Computed values

| Compound | Symmetry | System | Method | Remark | Result | expt. |
|---|---|---|---|---|---|---|
| zinc-blende gallium phosphide(110) surface | - | 3.9 Å film | GGA-PBEsol | - | ionization energy 5.64 eV | ionisation energy 6.01 eV ((110) face) |
| SnSrP(100) surface | P4/nmm, #129 | 10.8 Å film | GGA-PBEsol | - | work function Φ 3.57 eV | - |
| ordered Sn$_{0.25}$Ge$_{0.75}$S$_{0.5}$Se$_{0.5}$ | Pm, #6 | neutral Sn vacancy (V$_{\mathrm{Sn}}$), 32-atom cell, from the pure elements | LDA | doubtful: it includes the strain energy of another functional's geometry | defect formation enthalpy ΔH$_{f}$ 2.26 eV | - |
| rutile VO2 | P42/mnm | (001) surface, 4.3 Å film | GGA-PBE | - | work function Φ 4.93 eV | VO2 (P21/c): work function 4.81 eV |
| Hg$_{3}$Li(0001) surface | P6$_{3}$/mmc, #194 | 9.4 Å film | WC | - | electronic density of states near the Fermi level (within about 0.2 eV) 0.324 states/eV per atom | - |
| niobium disulfide | - | neutral antisite Nb on the S sublattice (Nb$_{\mathrm{S}}$) in a sheet, 36-atom cell, S-rich | r2SCAN+SOC | doubtful: it includes the strain energy of another functional's geometry | defect formation enthalpy ΔH$_{f}$ 6.34 eV | - |
| TaTiSr$_{2}$O$_{6}$ | P4/mmm, #123 | - | GGA-PBE | - | electronic density of states near the Fermi level (within about 0.4 eV) 0.217 states/eV per atom | - |
| Mn3CoIr2Ge6 | Cmmm | - | GGA-PBEsol | - | ρ$_{calc}$ 9.508 g/cm^3; average nearest-neighbor distance ⟨d$_{NN}$⟩ 2.466 Å; cell length a 5.265 Å; lattice constant b 8.760 Å; lattice constant c 7.907 Å; avg. distance from Co to its 10 NNs 2.527 Å | - |
| Al$_{3}$As$_{2}$Sb(11$\bar{2}$0) surface | P3m1, #156 | 8.3 Å film | GGA-PBE | - | ionization energy 4.97 eV | - |
| MnMgGe(100) surface | P4/nmm, #129 | 5.8 Å film | vdW-DF-C09 | - | total magnetic moment per atom 0.90 μ_B/atom | - |
| Al$_{2}$CaSi$_{2}$ | P$\bar{3}$m1, #164 | neutral Si vacancy (V$_{\mathrm{Si}}$), under +1% of biaxial strain in the (0001) plane, 30-atom cell, from the pure elements | GGA-PBEsol | doubtful: it includes the strain energy of another functional's geometry | defect formation enthalpy ΔH$_{f}$ 1.91 eV | - |
| α′-InAg$_{3}$ | - | neutral C interstitial (C$_{\mathrm{i}}$), 32-atom cell | GGA-PBEsol | doubtful | electronic density of states near the Fermi level (within about 0.4 eV) 0.294 states/eV per atom | - |
| Cu4Al3 | R-3m | (11-20) surface, 5.4 Å film | PET-OMat-S (machine-learned potential) | - | surface energy 1.19 J m-2 | - |
| wurtzite cadmium telluride | P6$_{3}$mc, #186 | - | Stillinger-Weber (force field) | - | volume per atom 34.4 Å3/atom | CdTe (F-43m): volume 34.01 Å³/atom (diffraction) |
| rock-salt LaAs | Fm-3m | (110) surface, 19.7 Å film | PET-OMAD-S (machine-learned potential) | - | surface energy 0.90 J m-2 | - |
| Ni$_{2}$CoFe$_{2}$Mn(001) surface | P2/m, #10 | 6.1 Å film | GGA-PBE | - | electronic density of states near the Fermi level (within about 0.2 eV) 0.732 states/eV per atom; largest local magnetic moment (spin contribution) 3.114 μ_B | - |
| MgZn3O4 | Cm | neutral O vacancy (site 4 of 8), 32-atom cell | HSE06@PBE | - | theoretical max. energy gap near E$_{F}$ 2.104 eV; theoretical ε(lowest unoccupied) − ε(highest occupied) 2.104 eV | MgZn3O4 (alloy, P63mc): band gap 3.83 eV (film, optical absorption) |
| ordered GeS$_{0.25}$Se$_{0.25}$Te$_{0.5}$ | Pm, #6 | neutral antisite Te on the Se sublattice (Te$_{\mathrm{Se}}$), under -1.5% of biaxial strain in the (010) plane (on the ordered crystal's own axes), 32-atom cell, from the pure elements | GGA-PBEsol | - | defect formation enthalpy ΔH$_{f}$ 0.36 eV | - |
| ordered BTa$_{0.5}$Nb$_{0.5}$O$_{4}$ | I$\bar{4}$m2, #119 | - | HSE06@PBE | - | theoretical max. energy gap near E$_{F}$ 4.987 eV; theoretical ε(lowest unoccupied) − ε(highest occupied) 4.987 eV | - |
| ordered In$_{0.6}$Ga$_{0.4}$As(100) surface | Imm2, #44 | 6.3 Å film | r²SCAN | - | ionization energy 5.21 eV | - |
| ZrSiC$_{2}$ | P3m1, #156 | neutral Si vacancy (V$_{\mathrm{Si}}$) (site 2 of 2), 32-atom cell, from the pure elements | SCAN | doubtful: it includes the strain energy of another functional's geometry | defect formation enthalpy ΔH$_{f}$ 5.52 eV | - |
| ZrHf$_{2}$S$_{6}$ | C2/m, #12 | 2D slab, 1 layer | vdW-DF-cx | - | direction-averaged hole mass m$_{h}$ (harmonic mean) 0.253 m_e | - |
| Bi$_{3}$SbTe$_{6}$ | R3m, #160 | Ge-on-Bi substitution (Ge$_{\mathrm{Bi}}$) (site 2 of 3), 1 in 12 | r2SCAN+rVV10 | - | substitution energy 0.83 eV | - |
| NiCoFe | I4mm, #107 | - | MACE-MPA-0 (machine-learned potential) | - | formation energy -0.01 eV atom⁻¹ | - |